Simulation summary

When the (101) surface of Bi2O2ICl2 (space group P-1) is calculated with r²SCAN+rVV10, the specific surface energy is 0.42 J/m^2.
We ran r²SCAN on the (110) face of rubidium tin oxide Rb4SnO4 (space group P-1, no. 2) and found that its specific surface energy is 0.34 J/m^2.
When Ba6Ga2ON5H2F (space group P1, no. 1) is calculated with a learned potential, on a structure that the potential relaxed and DFT didn't, the MLIP-relaxed volume (no DFT relaxation) is 18.54 Å^3/atom, the MLFF formation energy E_form of the MLFF-optimised structure without DFT re-optimisation is -1.189 eV atom⁻¹ and the energy relative to competing phases from a machine-learning potential, on a geometry optimized with the potential but not with DFT is 64 meV atom⁻¹.
When VW2Mo2 intermetallic (space group C2/m, no. 12) is calculated with r²SCAN, the ΔEf is -0.08 eV atom⁻¹.
When (SF3)(BF4) (space group Cmc21) is calculated with r²SCAN+rVV10, the mean atomic volume is 14.7 Å^3/atom. In experiments on (SF3)(BF4) (Pnma), the volume is 13.77 Å³/atom (diffraction).
We ran r²SCAN, harmonic on MgO (space group F-43m) and found that its min. optical phonon freq. at Γ (DFT-r2SCAN, neg. if imag.) is 509 cm⁻¹, its highest zone-centre mode frequency from r²SCAN, neglecting LO–TO splitting is 509 cm⁻¹, its lowest phonon frequency at cell-doubling wave vectors from r2SCAN (negative values denote imaginary modes) is 159 cm⁻¹, its wavenumber of the largest imaginary mode at the r²SCAN level (written as negative, 0 if absent) is 0 cm⁻¹, its highest r2SCAN phonon frequency is 714 cm⁻¹ and its mean phonon wavenumber at the r²SCAN level is 407 cm⁻¹. In experiments on MgO (rocksalt, Fm-3m), the highest zone-centre phonon is 396 cm⁻¹ (single crystal, 300 K, infrared spectroscopic ellipsometry).
We ran Boltzmann equation in r²SCAN on the scandium tantalum oxide ScTaO4 (space group I-4m2, no. 119) (temperature: 300) and found that its lattice thermal conductivity (κxx + κyy + κzz)/3 at 300 K (r2SCAN, BTE) is 12.38 W/(m K), its κ_lat along the lowest-conductivity axis (T = 300 K, BTE, r²SCAN) is 4.63 W/(m K), its r2SCAN Boltzmann-transport lattice thermal conductivity anisotropy (highest/lowest direction) at 300 K is 3.51, its r2SCAN BTE mode-averaged phonon linewidth normalized by frequency at 300 K is 1.90 % and its off-diagonal share of the lattice thermal conductivity at 300 K from r2SCAN Boltzmann transport is 2.32 %.
When sulvanite-type Cu3TaS4 (space group P-43m, no. 215) (temperature: 300) is calculated with HSE, the phonon thermal conductivity in the direction of highest conductivity at 300 K from HSE06 Boltzmann transport calculations is 4.80 W/(m K), the average isotopically pure lattice thermal conductivity at 300 K (BTE, HSE06) is 4.83 W/(m K), the four-phonon scattering rate normalized to the total rate for heat-carrying phonons at 300 K (BTE at the HSE06 level) is 15.2 %, the cutoff MFP giving half of the total lattice thermal conductivity at 300 K by the BTE with the HSE06 hybrid functional is 128.1 nm, the κ_lat (a axis, 300 K, HSE06 BTE) is 4.80 W/(m K) and the bb component of the lattice thermal conductivity tensor at 300 K (BTE with HSE06 force constants) is 4.80 W/(m K).